{"compound": "B20 manganese monogermanide", "system": "at the lattice parameters of RuGe", "measured": "unstrained MnGe (B20 cubic, P213): ordered moment = 1.83 μB (for Mn, 10 K, neutron powder diffraction)", "method": "r2SCAN", "highest spin magnetic moment among all atomic sites [Bohr magnetons]": 2.886}
{"compound": "Li4SbFe3O8", "space_group": "C2/m", "method": "PBE+U", "highest spin magnetic moment among all atomic sites [Bohr magnetons]": 4.270}
{"compound": "cadmium chromium sulfide thiospinel", "measured": "ordered moment = 3 μB (normal cubic spinel, single crystal, for Cr, 2 K, SQUID magnetometry)", "method": "r2SCAN", "highest spin magnetic moment among all atomic sites [Bohr magnetons]": 2.748}
{"compound": "Ag2 F1 O3 V1", "space_group": "C2/c", "method": "PBE+U", "highest spin magnetic moment among all atomic sites [Bohr magnetons]": 0.000}